DFT results

Q: What does r2SCAN+D4 give for LaVON2 in Pc?
A: The formation enthalpy is -2.1 eV per atom.

Task: estimate the HSE result for Tl4BaTe3 in I4/mcm, No. 140.
Answer: calculated smallest valence-to-conduction band separation at the same k-point 0.97 eV

Q: What does HSE give for LiYW2O8 in C2/c, No. 15?
A: The formation enthalpy is -2.5 eV per atom.

Task: estimate the GGA-PBE result for L12 TiZn3.
Answer: shear modulus μ 34 GPa and Young modulus 92 GPa

Task: estimate the HSEsol result for NaMgSb in P63/mmc, No. 194.
Answer: mean atomic volume 25 Å³ per atom
In experiments on NaMgSb (P4/nmm), the volume is 27.57 Å³/atom (diffraction).

Q: What does r²SCAN give for ZrFeCoAl in F-43m, No. 216?
A: The density ρ is 6.82 g cm⁻³, the energy relative to the most stable decomposition products is 99 meV per atom, the E_coh is 4.99 eV per atom and the D(E_F) is 0.65 per eV per atom.

Q: What does GGA-PBE give for Sr3(AsO4)2 in R-3m, No. 166?
A: The formation enthalpy is -2.3 eV per atom.
As measured, it has a formation enthalpy of -3317.1 kJ/mol (298 K).

Q: What does HSE give for FeAlO2 in R-3m, No. 166?
A: The bandgap calculated with the HSE06 hybrid functional is 0.00 eV.

Q: What does PBEsol+DMFT at 600 K with a fixed double counting give for VO2 in P21/c, No. 14 (double counting: fixed, kelvin: 600)?
A: The percentage of magnetic-ion-derived states at the poorer edge of the DMFT gap E_g, reported as 0 if E_g is zero or set by a wide band is 0.0 %.

Q: What does GGA-PBE give for CrMnGaC in R3m, No. 160?
A: The maximum local magnetic moment is 1.80 Bohr magnetons and the abs(P(E_F)) is 96 %.

Q: What does r²SCAN give for Cs2CdIBr3 in Cc, No. 9?
A: The density ρ is 3.90 g cm⁻³, the energy relative to the most stable decomposition products is 15 meV per atom and the E_coh is 2.67 eV per atom.

Q: What does G0W0 from r2SCAN give for Sb2O3 in Fd-3m, No. 227?
A: The calculated minimum direct gap minus fundamental gap from G0W0, excluding exciton binding is 0.25 eV.